DFT results

1. barium metatantalate (BaTa$_{2}$O$_{6}$) in P$\bar{3}$1m, (10$\bar{1}$1) surface: r2SCAN ionization energy 7.26 eV
2. CsCuO in Cmcm: HSE06, on the structure from r2SCAN, of the electrons alone, at long wavelengths refractive index in HSE06 1.812, birefringence in HSE06 0.304
3. chalcopyrite GaAs$_{0.5}$P$_{0.5}$(110) surface: r2SCAN+rVV10 ionization energy 5.36 eV
4. S$_{6}$Y$_{5}$ in C2/m: r2SCAN+rVV10, from the optical spectrum plasma energy of the free electrons 4.46 eV
5. Ga$_{4}$O$_{8}$Sn in C2/m: strained cells' stresses (r2SCAN) longitudinal modulus, as AMSET was given it 262 GPa
6. La$_{3}$Si$_{4}$ in Immm: r2SCAN volume 24.0 Å³ per atom
7. BeHgSe$_{2}$(103) surface in I$\bar{4}$2d: r2SCAN+rVV10 surface energy 0.60 J/m²
8. Nd6Zn5 in I4/mmm: PBEsol shear modulus 28 GPa, Young's modulus 73 GPa
9. GaLa$_{3}$O$_{6}$ in Cmc2$_{1}$: r2SCAN+rVV10 bulk modulus 129 GPa
10. ordered Mg$_{0.5}$Zn$_{0.5}$SiAs$_{2}$ in I$\bar{4}$: strained cells' stresses (r2SCAN) longitudinal modulus, as AMSET was given it 122 GPa
11. ZnWO4 in P2/c: HSE06 formation energy -1.96 eV per atom; vs experimental value: formation enthalpy -1230.9 kJ/mol (monoclinic, 298 K)
12. hexagonal gallium telluride: Boltzmann equation in r2SCAN+rVV10 share of the lattice thermal conductivity that is tunnelling between modes at 300 K by the Boltzmann equation in r2SCAN 0.29 %, ratio of the best direction's lattice thermal conductivity to the worst's at 300 K by the Boltzmann equation in r2SCAN 10.30, lattice thermal conductivity in its worst direction at 300 K by the Boltzmann equation in r2SCAN 1.73 W/(m K), mean width of the phonons, as a share of their frequency, at 300 K by the Boltzmann equation in r2SCAN 0.63 %, mean lattice thermal conductivity at 300 K by the Boltzmann equation in r2SCAN 12.45 W/(m K); vs experimental value: GaTe (C2/m): thermal conductivity 8 W/(m K) (single crystal, 300 K, laser flash)
13. AuHfNi in I4mm: r2SCAN root-mean-square Fermi velocity 5.91 10⁵ m/s, plasma frequency along a 4.73 eV, plasma frequency along b 4.73 eV, plasma frequency along c 3.65 eV
14. Sr3Au11 in Immm, (011) surface: r2SCAN surface energy 0.75 J/m²
15. Ag$_{5}$Al$_{2}$Mg(103) surface in Immm: r2SCAN work function 4.22 eV
16. CuAu-ordered CuGaS2 in P-4m2: r2SCAN's bands fitted to HSE06's (with spin-orbit coupling) band gap of the bands used, in HSE06 with spin-orbit coupling 1.73 eV
17. GeNi$_{2}$Sc in Fm$\bar{3}$m: PBEsol phonon-limited resistivity at 300 K along the best direction 77.59 μΩ cm, ratio of the highest to the lowest resistivity by direction 1.00, phonon-limited resistivity at 77 K by Ziman's formula 16.84 μΩ cm, rise of the phonon-limited resistivity with temperature at 300 K 0.343 % per K, Drude lifetime of the electrons at 300 K 4.1 fs, plasma energy in PBEsol 3.94 eV
18. orthorhombic perovskite barium zirconium sulfide: HSE06 calculated band gap 1.80 eV; vs experimental value: band gap 1.78 eV (powder, diffuse reflectance)
19. Mn$_{3}$O$_{6}$W in R$\bar{3}$: r2SCAN+U density 6.18 g/cm³, energy above competing phases 14 meV/atom
20. AsS$_{2}$ in P2$_{1}$: a photodiode's simulation (drift-diffusion, with HSE06's gap and AMSET on r2SCAN's bands) bandwidth-efficiency product 0.00 GHz, quantum efficiency at 670 nm 0.00 %
21. GeO$_{5}$Te in P2$_{1}$: Boltzmann equation in r2SCAN share of the lattice thermal conductivity that is tunnelling between modes at 300 K by the Boltzmann equation in r2SCAN 5.55 %, ratio of the best direction's lattice thermal conductivity to the worst's at 300 K by the Boltzmann equation in r2SCAN 2.60, lattice thermal conductivity in its worst direction at 300 K by the Boltzmann equation in r2SCAN 2.57 W/(m K), mean width of the phonons, as a share of their frequency, at 300 K by the Boltzmann equation in r2SCAN 1.72 %, mean lattice thermal conductivity in r2SCAN at 300 K 4.31 W/(m K)
22. lanthanum disulfide (LaS$_{2}$) in Pnma: an optimally tuned hybrid with spin-orbit coupling calculated band gap 1.61 eV
23. CuSb in P6$_{3}$/mmc: r2SCAN share of the positive part of the expansion at 300 K that modes with a negative Grüneisen parameter cancel, by r2SCAN 0.00 %, mean linear thermal expansion at 300 K in the full quasi-harmonic approximation by r2SCAN 19.1 10⁻⁶/K
24. AuLaO$_{3}$(111) surface in C2/m: r2SCAN surface energy 0.62 J/m²
25. CdCsLuTe$_{3}$ in Cmcm: r2SCAN+rVV10 lattice thermal conductivity in its best direction at 300 K by the Boltzmann equation in r2SCAN 1.65 W/(m K)
26. Co$_{3}$Ni$_{2}$O$_{8}$ in C2/m: r2SCAN width of the hyperbolic range of photon energy 0.00 eV, chroma C* 4, lightness L* 65, redness a* -3, yellowness b* -1, share of sunlight that a flat surface absorbs 63 %
27. CaNa$_{2}$O$_{12}$P$_{4}$ in P4/nbm: PBE0 formation energy -2.48 eV per atom
28. AsHfSe in Immm: HSE06 density 9.18 g/cm³, energy above competing phases 9 meV/atom
29. CaHf$_{3}$N$_{4}$ in R$\bar{3}$m: r2SCAN, from the Fermi surface mean plasma frequency 4.94 eV
30. Li$_{2}$Se$_{3}$Si(100) surface in Cmc2$_{1}$: r2SCAN+D4 surface energy 0.29 J/m²
31. GeO$_{6}$TeZn(0001) surface in P312: r2SCAN+rVV10 surface energy 0.81 J/m²
32. CaRh3C in Pm-3m: a calculation of the electrons' pair interaction (RPA screening on LDA's bands, with Morel-Anderson retardation) Coulomb repulsion μ* for phonons of 25 meV 0.17